Within GGA-PBE, CdS [Cmc21, #36] is found to have a V/N of 26.3 A^3/atom. Measurements on CdS (F-43m) find a volume of 24.81 Å³/atom (diffraction).
Within GGA-PBEsol, CaCN2 [R-3m] is found to have a bulk modulus B_0 of 75 GPa.
3C-Ag was studied in GGA-PBEsol, where its density of states N(E) averaged over approximately E_F ± 0.2 eV equals 0.263 states/eV per atom, its mean carrier speed at the Fermi energy equals 14.19 10⁵ m/s, its unscreened plasma energy averaged over polarisation directions equals 9.207 eV and its (ρλ)_avg over directions equals 8.336 10⁻¹⁶ Ω m². Experiment gives Ag (Fm-3m) a plasma energy of 9.02 eV (Drude fit to optical data).
Within PET-OMAD-S (machine-learned potential), Al2MgGeN4 [I-4, #82] is found to have an arithmetic mean of the Voigt and Reuss shear moduli of 98.98 GPa, a Young's modulus (Voigt–Reuss–Hill average) of 250.0 GPa, a single-crystal elastic constant C11 of 252.8 GPa, a single-crystal elastic constant C12 of 137.4 GPa, a single-crystal elastic constant C13 of 136.1 GPa and a single-crystal elastic constant C33 of 258.2 GPa.
hcp Y [P63/mmc] (+1.5% biaxial strain in the (0001) plane) was studied in GGA-PBEsol, where its electron-phonon resistivity at 300 K equals 45.0 uOhm cm. When unstrained Y (P63/mmc) is measured, the resistivity is 57 μΩ cm (298 K).
Within GGA-PBEsol, GaRu2Ti [P4/mmm, #123] is found to have a ΔE_f of -0.61 eV atom⁻¹.
L12 Pd3Sc was studied in GGA-PBEsol, where its electron-phonon interaction constant lambda equals 0.247 and its conduction-electron mean free path at 300 K equals 14.21 nm.
Within TPSS, B1 SrSe is found to have a V/N of 31.1 A^3/atom. As measured, it has a volume of 30.23 Å³/atom (diffraction).